First-principles data

Ba2 Co1 O6 Os1 in I4/mmm; DFT (LDA) (remark: not the ground state); magnetic moment 0.39 Bohr magnetons per atom
strontium copper tungstate (Sr2CuWO6) in C2/m; DFT (PBEsol); magnetic moment 0.10 Bohr magnetons per atom
Cr1 F6 Li2 Na1 in R-3; DSH; magnetic moment 0.30 Bohr magnetons per atom
Heusler Co2MnGa in Fm-3m; PBEsol+SOC; magnetic moment 1.02 Bohr magnetons per atom [experiment: saturation moment per atom 1.02 μB]
Co4 Ni5 Ru1 in P3m1; DFT (r2SCAN); magnetic moment 1.07 Bohr magnetons per atom
Fe1 P1 Se4 in C2/m; hybrid DFT (HSE06); magnetic moment 0.17 Bohr magnetons per atom
Au1 Co4 Ta1 in F-43m; DFT (LDA) (remark: doubtful); magnetic moment 0.39 Bohr magnetons per atom
Cr1 Ir3 in Pm-3m, sheared by +2.25% between the [110] and [001] axes; OFR2; magnetic moment 0.31 Bohr magnetons per atom
Co1 La2 Mg1 O6 in R-3, ε_[0001] = -0.8%, uniaxial; PBEsol+SOC; magnetic moment 0.10 Bohr magnetons per atom
Al1 Mn2 Zn1 in P4/mmm; DFT (LDA); magnetic moment 1.07 Bohr magnetons per atom
Ag2Cr3TaS8 in R-3m, spins up-up-down; hybrid DFT (HSE06); magnetic moment 0.21 Bohr magnetons per atom
Co10 Ir5 Rh1 in C222; DFT (r2SCAN) (remark: doubtful); magnetic moment 1.40 Bohr magnetons per atom
manganese ditelluride (MnTe2) in P-3m1; DFT (r2SCAN); magnetic moment 1.05 Bohr magnetons per atom
Co3Ag4Cu in P2/m; rSCAN; magnetic moment 0.72 Bohr magnetons per atom
Nb2MnPd9 in P4/mmm; DFT (LDA); magnetic moment 0.42 Bohr magnetons per atom
Fe1 Sc3 Se6 in R-3; hybrid DFT (HSE06) (remark: doubtful: the run may have ended in a false, metastable or unconverged electronic or spin state); magnetic moment 0.40 Bohr magnetons per atom
Mg1 O3 V1 in Cmcm; mBJ; magnetic moment 0.20 Bohr magnetons per atom
Ag1 Co1 O6 Y2 in R-3; DFT (r2SCAN) (remark: doubtful); magnetic moment 0.20 Bohr magnetons per atom
Pd8Mn in I4/mmm; hybrid DFT (HSE06); magnetic moment 0.81 Bohr magnetons per atom
Cu1 Mn1 O2 in P-1, biaxially strained by -1% in the (001) plane; DFT (r2SCAN); magnetic moment 0.00 Bohr magnetons per atom
Co3 S2 Sn2 in R-3m; vdW-DF2; magnetic moment 0.14 Bohr magnetons per atom [experiment: saturation moment per atom 0.1243 μB (powder, magnetisation)]
Al3 Co2 Rh3 in P4/mmm; DFT (PBEsol); magnetic moment 0.43 Bohr magnetons per atom
Co3 Ga2 Ni3 in Pmmm; PBEsol+SOC; magnetic moment 0.59 Bohr magnetons per atom
C18H19I2FeN6O3S2 in Cc; LDA+U; magnetic moment 0.10 Bohr magnetons per atom